1. rhombohedral ScInO₃ (space group R32), +2% biaxial strain parallel to (0001): MS2 hole mass (harmonic mean over directions) 2.346 m_e
2. trigonal Ge₃Sn₂C₃ (space group P3m1): rev-vdW-DF2 lattice constant a 3.003 Å, lattice constant c 16.79 Å, density 6.222 g/cm³, mean distance to the nearest neighbour 2.064 Å, shortest distance from Sn to its first shell of neighbours 2.218 Å, longest distance from Sn to its first shell of neighbours 3.003 Å
3. trigonal ordered In₀.₅Ga₀.₅Se (space group P3m1), (0001) plane strained biaxially by +1.5%, remaining dimensions unchanged: PBEsol+D3(BJ) calculated band gap 0.22 eV
4. PbSiSe₂Te, freestanding sheet: DFT (LDA) (remark: doubtful) work function 6.10 eV
5. trigonal ordered Mg₀.₃₇₅Zn₀.₆₂₅O (space group P3m1), -1% biaxial strain parallel to (11-20): DFT-PBEsol lattice constant a 3.241 Å, lattice constant c 20.46 Å, density 4.659 g/cm³, mean distance to the nearest neighbour 1.967 Å, shortest distance from Zn to its first shell of neighbours 1.969 Å, longest distance from Zn to its first shell of neighbours 1.987 Å
6. rhombohedral TaV₂MoSe₆ (space group R3): DFT-PBE (remark: doubtful: the average over energy may be far from the value at the Fermi level itself, and can even change the other way) spin polarisation near the Fermi level 15.79 %
7. rhombohedral Hg₂AsBr (space group R3m): DFT (LDA) volume 30.2 Å³ per atom
8. trigonal TaWNbP₃ (space group P3m1): DFT (LDA) volume 14.9 Å³ per atom
9. hexagonal close-packed Ag, initial structure: hcp: revPBE (remark: doubtful) mean Fermi velocity 13.22 10⁵ m/s
10. monoclinic ordered PtSi₀.₂₅Ge₀.₇₅ (space group Pm), -1% biaxial strain parallel to (010): DFT-PBEsol calculated band gap 0.00 eV
11. rhombohedral YAlO₃ (space group R-3c): DFT-PBE lattice constant a 5.299 Å, lattice constant c 12.74 Å, density 5.271 g/cm³, mean distance to the nearest neighbour 1.973 Å, shortest distance from Y to its first shell of neighbours 2.245 Å, longest distance from Y to its first shell of neighbours 2.245 Å [experimental value: YAlO3 (orthorhombic, Pnma): density 5.35 g/cm³ (single crystal, undoped)]
12. TaSe₂, freestanding sheet, uniaxial strain of +0.75% parallel to the shortest primitive vector: DFT-PBEsol (remark: without LO-TO splitting) highest zone-center phonon frequency 258 cm⁻¹
13. BaZrAg2Sb4 (space group P4mm): DFT (LDA) formation energy -0.48 eV per atom
14. Ti2SSe3, sheet, -0.75% uniaxial strain in its plane, at right angles to a shortest lattice vector: DFT-r2SCAN (remark: doubtful) density of states within about 0.2 eV of the Fermi level 0.206 states/eV per atom
15. orthorhombic CuCoTiO₄ (space group Imma): DFT-r2SCAN calculated smallest direct gap 0.669 eV
16. 1T-NiTe₂ (space group P-3m1): DFT (LDA) volume 21.1 Å³ per atom [experimental value: volume 22.94 Å³/atom (diffraction)]